{"compound": "monazite lanthanum orthophosphate", "method": "r2SCAN+D4", "static dielectric constant ε0": 11.8, "experimental value": "static permittivity = 11.1 (ceramic, microwave frequency)"}
{"compound": "rhombohedral tetracesium lead hexabromide", "method": "BEEF-vdW", "mean atomic volume [Å3/atom]": 47.1, "experimental value": "volume = 42.74 Å³/atom (293 K, diffraction)"}
{"compound": "orthorhombic chrome carbide", "method": "BLYP", "spin moment at the Cr site [Bohr magnetons]": 0.00, "spin moment at the C site [Bohr magnetons]": 0.00}
{"compound": "monticellite (CaMgSiO4)", "space_group": "Pnma", "method": "r2SCAN", "a-axis lattice constant [Å]": 11.085, "b-axis length [Å]": 6.356, "cell parameter along the c axis [Å]": 4.809, "experimental value": "a = 11.11, b = 6.389, c = 4.828 Å (diffraction, on the paper's own axes)"}